{"formula": "YLi2Ga2", "sg": "I4/mmm", "xc": "PBEsol", "atomic volume [Å^3/atom]": 18}
{"formula": "Rb3TaSeTe3", "sg": "R3m", "xc": "PBEsol", "atomic volume [Å^3/atom]": 40}
{"formula": "alpha-PbO2-type MgH2", "case": "+1.6% [010] uniaxial strain", "xc": "r2SCAN", "atomic volume [Å^3/atom]": 10, "measured": "unstrained MgH2 (P42/mnm): volume 10.27 Å³/atom (diffraction)"}
{"formula": "Ca4Cu3Zn", "sg": "Pmm2", "xc": "AM05", "atomic volume [Å^3/atom]": 23}
{"formula": "Zr3Nb2Se10", "sg": "C2/m", "xc": "r²SCAN+D3(BJ)", "atomic volume [Å^3/atom]": 24}
{"formula": "Cu2In3Si2", "sg": "C2/m", "xc": "HSE12", "remark": "doubtful: it relaxed to a cell whose proportions differ from the given one's by over 8%", "atomic volume [Å^3/atom]": 19}
{"formula": "PbHg2Te3", "sg": "P-3m1", "xc": "TM", "atomic volume [Å^3/atom]": 29}
{"formula": "PbAs", "sg": "P63/mmc", "xc": "rev-vdW-DF2", "atomic volume [Å^3/atom]": 27}
{"formula": "Zn2Hg2SSe3", "sg": "P3m1", "case": "(0001) biaxial strain, ε = +0.8%", "xc": "Stillinger-Weber (force field)", "atomic volume [Å^3/atom]": 25}
{"formula": "BaTeWO6", "sg": "P3", "xc": "WC", "atomic volume [Å^3/atom]": 16}
{"formula": "Ir7Sn", "sg": "Fm-3m", "case": "+2.4% [110] uniaxial strain", "xc": "r2SCAN", "atomic volume [Å^3/atom]": 15}
{"formula": "CuTa2O6", "sg": "Cmmm", "xc": "PBEsol", "atomic volume [Å^3/atom]": 11}
{"formula": "Ti2N2O", "sg": "C2/m", "xc": "PBEsol", "atomic volume [Å^3/atom]": 10}
{"formula": "Sn3PtS7Te", "sg": "R3m", "xc": "MACE-MPA-0 (machine-learned potential)", "atomic volume [Å^3/atom]": 25}
{"formula": "Zr3Pt2Si4", "sg": "C2/m", "xc": "BLYP", "atomic volume [Å^3/atom]": 18}
{"formula": "HgAsP", "sg": "R3m", "xc": "LDA", "atomic volume [Å^3/atom]": 22}
{"formula": "ZrCuAl", "sg": "Imma", "case": "+3% [010] uniaxial strain", "xc": "r2SCAN", "atomic volume [Å^3/atom]": 16}
{"formula": "MoRu8", "sg": "I4/mmm", "xc": "r2SCAN", "atomic volume [Å^3/atom]": 14}
{"formula": "Pb2ZrSnO6", "sg": "Pmm2", "xc": "PBEsol", "atomic volume [Å^3/atom]": 14}
{"formula": "TaMoSi2C4", "sg": "P3m1", "xc": "r²SCAN+SOC", "atomic volume [Å^3/atom]": 12}
{"formula": "AmO2", "sg": "Fm-3m", "xc": "r²SCAN-L", "atomic volume [Å^3/atom]": 13, "measured": "volume 12.95 Å³/atom (diffraction)"}
{"formula": "PtNb2S6", "sg": "C2/m", "case": "under 1.5 GPa pressure", "xc": "rev-vdW-DF2", "atomic volume [Å^3/atom]": 19}
{"formula": "Mg2Hg2ZnTe5", "sg": "I-4m2", "xc": "r2SCAN", "atomic volume [Å^3/atom]": 33}
{"formula": "CePt", "sg": "Cmcm", "xc": "PBEsol", "atomic volume [Å^3/atom]": 22, "measured": "volume 23.78 Å³/atom (diffraction)"}
{"formula": "Cu4PtAl5", "sg": "P4/mmm", "xc": "SOGGA11", "atomic volume [Å^3/atom]": 14}
{"formula": "Y6ScInN8", "sg": "P2/m", "case": "+1.6% [100] uniaxial strain", "xc": "r2SCAN", "atomic volume [Å^3/atom]": 14}
{"formula": "Ta5Rh4Co", "sg": "P4/mmm", "xc": "PET-OMat-S (machine-learned potential)", "atomic volume [Å^3/atom]": 16}
{"formula": "Ni4AgSe8", "sg": "F-43m", "xc": "HSE06", "remark": "doubtful: the cells may be in different spin or electronic states, so their differences needn't come from the stated change", "atomic volume [Å^3/atom]": 20}
{"formula": "CrMn2Pd", "sg": "Fm-3m", "xc": "PBEsol", "remark": "doubtful", "atomic volume [Å^3/atom]": 13}
{"formula": "BaIr2Tl5", "sg": "Immm", "case": "under 3 GPa pressure", "xc": "r2SCAN", "atomic volume [Å^3/atom]": 25}
{"formula": "Zr2Pd2InBi", "sg": "I-42d", "xc": "mBEEF", "atomic volume [Å^3/atom]": 22}
{"formula": "Y2BiTe", "sg": "Fd-3m", "xc": "PBEsol", "atomic volume [Å^3/atom]": 29}